First-principles data

When Ti3VO6 (R3) (+0.75% uniaxial strain along [11-20]) is calculated with GGA-PBEsol, the maximum spin magnetic moment on a single atom is 1.584 μB, the energy difference ΔE with respect to the unstrained lattice is 0.313 meV per atom and the uniaxial stress (tension positive) is 1.598 GPa.

We ran r2SCAN meta-GGA on MoCoLiO4 (P4122) and found that its maximum spin magnetic moment on a single atom is 2.550 μB.

When MnSr3O5 (I4/mcm) is calculated with PBE+U, the maximum spin magnetic moment on a single atom is 2.870 μB.

We ran PBE+U on Ni3VCu4O8 (R-3m) and found that its maximum spin magnetic moment on a single atom is 1.730 μB.

When RbPtCrF7 (Cmcm) is calculated with PBE+U, the maximum spin magnetic moment on a single atom is 3.000 μB.

When Rh5FeHf2B2 (P4/mbm) is calculated with GGA-PBE, the maximum spin magnetic moment on a single atom is 3.060 μB.

We ran GGA-PBEsol on CuBa2S3 (P-6) (at 3 GPa) and found that its maximum spin magnetic moment on a single atom is 0.000 μB.

When SnCo2Sr2O7 (P-421m) is calculated with r2SCAN meta-GGA, the maximum spin magnetic moment on a single atom is 2.870 μB.

When FeMgLi2F7 (Ima2) is calculated with r2SCAN meta-GGA, the maximum spin magnetic moment on a single atom is 4.310 μB.

We ran vdW-DF-C09 on NiMnP2S6 (C2) (+1.2% biaxial strain in the (001) plane) and found that its maximum spin magnetic moment on a single atom is 4.251 μB.

When AlMn4CuSe8 (F-43m) is calculated with HSE06 hybrid DFT, the maximum spin magnetic moment on a single atom is 4.219 μB.

When ZnMnO2 (Pmc21) is calculated with PBE+U, the maximum spin magnetic moment on a single atom is 4.484 μB.

We ran GGA-PBEsol on Ba2MnFeO6 (P4/mmm) (-2.4% uniaxial strain along [100]) (remark: doubtful: differences from other cells or methods may come from unequal k-meshes, smearings or other settings) and found that its maximum spin magnetic moment on a single atom is 2.797 μB.

When Mn9B2Ge4 (I-42m) is calculated with GGA-PBE, the maximum spin magnetic moment on a single atom is 2.470 μB.

When cubic SrRuO3 (Pm-3m) is calculated with HSE06 hybrid DFT, the maximum spin magnetic moment on a single atom is 1.112 μB. In experiments on SrRuO3 (Pnma), the ordered moment is 1.4 μB (for Ru, neutron powder diffraction).

We ran PBEsol+U on layered perovskite dipotassium nickel tetrafluoride and found that its maximum spin magnetic moment on a single atom is 1.847 μB. Measurements on it find an ordered moment of 2 μB (K2NiF4 type, for Ni).

When Ba4TiCr3O12 (Cmmm) is calculated with r2SCAN meta-GGA, the maximum spin magnetic moment on a single atom is 2.250 μB.

When a 2D slab of LaCeTe6 (+1% biaxial strain in its plane) is calculated with HSE06 hybrid DFT, the maximum spin magnetic moment on a single atom is 0.989 μB.

We ran PBE+U on nickel hexafluoroantimonate (I-42d) and found that its maximum spin magnetic moment on a single atom is 1.870 μB.

When rhombohedral bismuth iron oxide (+1.2% biaxial strain in the (0001) plane) is calculated with GGA-PBEsol, the maximum spin magnetic moment on a single atom is 3.627 μB, the energy difference ΔE with respect to the unstrained lattice is 3.048 meV per atom and the average in-plane normal stress (+ tensile, − compressive) is 3.602 GPa. In experiments on unstrained BiFeO3 (perovskite, R3c), the ordered moment is 3.7 μB (for Fe, neutron diffraction).

We ran HSE06@PBE on potassium hexafluoromolybdate(III) (Fm-3m) (at 15 GPa) and found that its maximum spin magnetic moment on a single atom is 2.419 μB.

When Gd3RuRh (P63/m) is calculated with PBE+U, the maximum spin magnetic moment on a single atom is 6.980 μB.

When cubic perovskite lanthanum orthochromite (on the lattice of LaVO3) is calculated with r2SCAN meta-GGA, the maximum spin magnetic moment on a single atom is 2.712 μB. When unstrained LaCrO3 (Pnma) is measured, the ordered moment is 2.8 μB (for Cr, give or take 0.2).

When CoCd2Ge2O7 (P-421m) is calculated with r2SCAN meta-GGA, the maximum spin magnetic moment on a single atom is 2.660 μB.

When Ta2CoMg2O8 (C2/c) is calculated with r2SCAN meta-GGA, the maximum spin magnetic moment on a single atom is 2.710 μB.

When NiK2O2 (I4/mmm) (-3.6% biaxial strain in the (001) plane, other dimensions held) is calculated with GGA-PBEsol, the maximum spin magnetic moment on a single atom is 1.198 μB, the energy difference ΔE with respect to the unstrained lattice is 12.68 meV per atom and the average in-plane normal stress (+ tensile, − compressive) is -2.992 GPa.

We ran PBE+U on vanadium(II) selenide (Cmcm) (+3% biaxial strain in the (001) plane) and found that its maximum spin magnetic moment on a single atom is 2.597 μB.

When Ni2FeP2O8 (P21/c) is calculated with r2SCAN meta-GGA, the maximum spin magnetic moment on a single atom is 3.660 μB.

We ran PBE+U on Rb4CuNiF8 (I4/mcm) and found that its maximum spin magnetic moment on a single atom is 1.850 μB.

When MnSe (Cmc21) is calculated with r2SCAN meta-GGA, the maximum spin magnetic moment on a single atom is 4.266 μB.

When AlCr2VO6 (R3) (+2% biaxial strain in the (0001) plane) is calculated with GGA-PBE (remark: not the ground state), the maximum spin magnetic moment on a single atom is 2.471 μB, the energy difference ΔE with respect to the unstrained lattice is 9.142 meV per atom and the average in-plane normal stress (+ tensile, − compressive) is 7.406 GPa.

We ran r2SCAN meta-GGA on Ba3VCr2O9 (P63/mmc) and found that its maximum spin magnetic moment on a single atom is 2.470 μB.